First-principles data

Within rVV10, CdPbSe2 (R3m) (remark: without LO-TO splitting) is found to have a highest zone-center phonon of 186 cm-1. Within PET-OMAD-S (machine-learned potential), In2Ga5Sb7 (I-4m2) is found to have a bulk modulus of 46 GPa. Cu2In2MgS5 (Cm) ((010) plane strained biaxially by +3%) was studied in HSE06, where its calculated band gap equals 1.10 eV. Within MACE-MPA-0 (machine-learned potential), SSc2 (P-3m1) is found to have a formation energy of -1.24 eV/atom. ZrTi3Si4 (Cm) (-2% uniaxial strain along [100]) was studied in SG4, where its calculated band gap equals 0.00 eV. Within PET-OMat-S (machine-learned potential), MnCo2Pd (P4mm) is found to have a shear modulus (Hill average) of 57.75 GPa, a Young's modulus (Hill average) of 154.3 GPa, an elastic constant C11 of 239.3 GPa, an elastic constant C12 of 66.38 GPa, an elastic constant C13 of 155.6 GPa and an elastic constant C33 of 211.3 GPa. C4CaS4 (I41/amd) was studied in RS-DDH, where its calculated smallest direct gap equals 2.867 eV. Within SCAN, CdGeNa2S4 (I-4) is found to have a volume of 24.6 Å³/atom. Within HSE06, AgGaZr2 (P4/mmm) is found to have a density of states within about 0.2 eV of the Fermi level of 0.736 states/eV per atom and a mean Fermi velocity of 4.194 10⁵ m/s. Al7AsInN5P2 (Pm) (uniaxial [010] strain of +2%, laterally clamped) was studied in r2SCAN, where its calculated band gap equals 0.17 eV. CsK3Cl4 (Cmmm) (+1.5% biaxial strain in the (010) plane) was studied in r2SCAN, where its volume equals 35.1 Å³/atom. Within HSE06, Ta10VCr (C2/m) is found to have a calculated band gap of 0.00 eV. Cu2HfP2 (P-3m1) (at 8 GPa) was studied in HSE06 (remark: without LO-TO splitting), where its highest zone-center phonon equals 380 cm-1. Within r2SCAN+D3(BJ)-ATM, ORb6Te2 (Fm-3m) is found to have a lowest optical phonon at the zone centre (negative if imaginary) of 33.97 cm⁻¹, a mean electronic relative permittivity of 3.885, a long-wavelength refractive index (mean over directions) of 1.971 and a birefringence (extraordinary less ordinary index) of 0.000. AuC2Cs (P4/mmm) was studied in r2SCAN+rVV10, where its calculated smallest direct gap equals 1.925 eV. Within r2SCAN, HfNbSi6Ta (P2) is found to have a volume of 14.9 Å³/atom. Within optB88-vdW, SnSi3Ge4 (P3m1) (at 0.5 GPa) is found to have a volume of 23.9 Å³/atom. monoclinic indium vanadate (C2/m) was studied in MACE-MPA-0 (machine-learned potential), where its volume equals 14.5 Å³/atom. In the lab, InVO4 (Cmcm) shows a volume of 13.53 Å³/atom (diffraction). Within PET-OMat-S (machine-learned potential), CaLaMg6 (P-6m2) (remark: without LO-TO splitting) is found to have a highest zone-center phonon of 219 cm-1. AlInN6Sc4 (Amm2) was studied in HSE06, where its lattice constant a equals 4.477 Å, its lattice constant b equals 4.469 Å, its lattice constant c equals 13.29 Å, its density equals 5.065 g/cm³ and its mean distance to the nearest neighbour equals 2.151 Å. Within LDA, CdCu4Sc (F-43m) ((110) plane strained biaxially by -2.4%) is found to have a volume of 13.0 Å³/atom. beta-Al2TiO5 (Cmcm) (-0.75% biaxial strain in the (100) plane) was studied in HSE06, where its calculated smallest direct gap equals 4.992 eV. CuRu (Pmma) was studied in SevenNet-l3i5 (machine-learned potential), where its volume equals 13.2 Å³/atom. Al3P2Sb (I-4m2) (uniaxial [001] strain of +2%, laterally clamped) was studied in GLLB-SC, where its calculated band gap equals 1.70 eV.